Zn4GeSiO8 in I-4, +1.5% uniaxial strain along [100]
functional: DFT-PBEsol
electron effective mass: 0.29 electron masses

Co<sub>6</sub>TiSi<sub>6</sub> in P6/mmm, #191
functional: DFT-PBE
calculated band gap: 0.0 eV

rock-salt VN in Fm-3m
functional: DFT-PBEsol
remark: doubtful: the cell's symmetry or starting geometry may have kept it from a lower structure
elastic constant C44: 137.4 GPa
experiment: VN (Fm-3m): C44 133 GPa (film, line-focus acoustic microscopy)

LaTe<sub>2</sub>I<sub>2</sub>, 2D form, using the HfTe<sub>2</sub>I<sub>2</sub> cell parameters
functional: DFT-r2SCAN
mean distance to the nearest neighbour: 2.913 Å
height between the outermost atoms: 4.702 Å
mean distance from the La site to its 8 nearest neighbours: 3.242 Å

magnetite (Fe3O4) in Fd-3m, +1.2% biaxial strain in the (001) plane
functional: DFT-PBEsol
remark: not the ground state
calculated band gap: 0.0 eV

RhW in P4/mmm, #123
functional: RPBE
lowest optical phonon at the zone centre (negative if imaginary): 135.2 cm⁻¹

ScBN<sub>2</sub> in P4/mmm, #123
functional: PW91
mean Fermi velocity: 4.646 10⁵ m/s

CuPt-ordered Ga<sub>0.5</sub>Al<sub>0.5</sub>As in R3m, #160, ε_[0001] = -1.5%, uniaxial
functional: DFT-PBEsol
lowest optical phonon at the zone centre (negative if imaginary): 60.62 cm⁻¹

ordered Cd<sub>0.5</sub>Hg<sub>0.5</sub>Ni<sub>2</sub>O<sub>4</sub> in F-43m, #216
functional: DFT-PBE
density of states within about 0.4 eV of the Fermi level: 0.517 states/eV per atom
spin polarisation near the Fermi level: 73.63 %
largest spin moment on one atom: 0.733 μB

GeBi2Se2Te2, sheet
functional: rev-vdW-DF2
remark: doubtful
ionization energy: 4.8 eV

GeSe, sheet, +3% biaxial strain in its plane
functional: AM05
ionization energy: 4.9 eV

Nb2CO in P3m1
functional: DFT-PBEsol
density of states within about 0.2 eV of the Fermi level: 0.291 states/eV per atom
mean Fermi velocity: 2.779 10⁵ m/s

ScGa2AlO6 in R3
functional: DFT-HSE06
calculated smallest direct gap: 5.952 eV

wurtzite CuCl in P6<sub>3</sub>mc, #186, under biaxial strain of +3% in the (0001) plane
functional: DFT-PBE
calculated smallest direct gap: 0.490 eV
experiment: unstrained CuCl (sphalerite, F-43m): band gap 3.4 eV (4.2 K, direct)

SnTl<sub>2</sub>Ca in P4/mmm, #123
functional: PET-OMAD-S (machine-learned potential)
shear modulus (Hill average): 15.96 GPa
Young's modulus (Hill average): 42.37 GPa
elastic constant C11: 57.11 GPa
elastic constant C12: 38.18 GPa
elastic constant C13: 30.64 GPa
elastic constant C33: 55.13 GPa

Zn5S4Se in Cm
functional: DFT-PBEsol
formation energy: -0.8 eV per atom

wurtzite CdS in P63mc
functional: r2SCAN+rVV10
volume: 25 Å³ per atom
experiment: volume 25.12 Å³/atom (diffraction)

TiSSe, sheet
functional: DFT-r2SCAN
density of states within about 0.2 eV of the Fermi level: 0.130 states/eV per atom

AgLiCl<sub>2</sub> in P4/mmm, #123
functional: optB88-vdW
remark: doubtful
hole mass (harmonic mean over directions): 0.981 m_e

diopside (CaMgSi2O6) in C2/c, -2% biaxial strain in the (001) plane
functional: mBJ
calculated smallest direct gap: 7.436 eV

Zn<sub>3</sub>S<sub>2</sub>Se in P3m1, #156
functional: DFT-PBEsol
formation energy: -0.8 eV per atom

KSbO2 in R-3m
functional: RPBE
remark: doubtful: the gap is so narrow that the bands may be inverted
electron effective mass: 0.36 electron masses

AgCu4NiSn2 in Amm2, +1% biaxial strain in the (100) plane
functional: DFT-PBEsol
volume: 14 Å³ per atom

Mg4SeTe3 in P-4m2, +1.5% biaxial strain in the (100) plane
functional: DFT-PBE
lowest optical phonon at the zone centre (negative if imaginary): 55.42 cm⁻¹

PbAu<sub>2</sub>CO in Amm2, #38
functional: MACE-MPA-0 (machine-learned potential)
remark: doubtful: it relaxed to a cell whose proportions differ from the given one's by over 8%
lowest optical phonon at the zone centre (negative if imaginary): -853.9 cm⁻¹

beta-Si<sub>3</sub>N<sub>4</sub>, under 16 GPa pressure
functional: DFT-PBE
calculated band gap: 4.3 eV
experiment: Si3N4 (amorphous) at ambient pressure: band gap 5.0 eV (stoichiometric)

AgLaOS in P3m1, #156, +1.6% biaxial strain in (0001), no Poisson relaxation
functional: PET-OMat-S (machine-learned potential)
remark: without LO-TO splitting
highest zone-center phonon: 242 cm⁻¹

MoZrS<sub>5</sub> in I4mm, #107
functional: PET-MAD-S 1.6 (machine-learned potential)
volume: 35 Å³ per atom

La<sub>2</sub>Be<sub>3</sub>P<sub>4</sub> in P-6m2, #187
functional: AM05
remark: doubtful
elastic constant C44: 25.28 GPa
Poisson's ratio (Hill average): 0.304
longitudinal speed of sound in a polycrystal: 5.481 km/s
transverse speed of sound in a polycrystal: 2.907 km/s
elastic Debye temperature: 346.6 K

cubic perovskite ZrBaO<sub>3</sub>
functional: AM05
calculated band gap: 3.1 eV
experiment: band gap 5.3 eV (cubic perovskite)

SnZnO<sub>2</sub> in P2<sub>1</sub>/m, #11
functional: PET-OMat-S (machine-learned potential)
volume: 16 Å³ per atom

Rb<sub>3</sub>Cl<sub>2</sub>I in P-6m2, #187, using the K<sub>3</sub>Cl<sub>2</sub>I cell parameters
functional: DFT-PBE
calculated band gap: 3.9 eV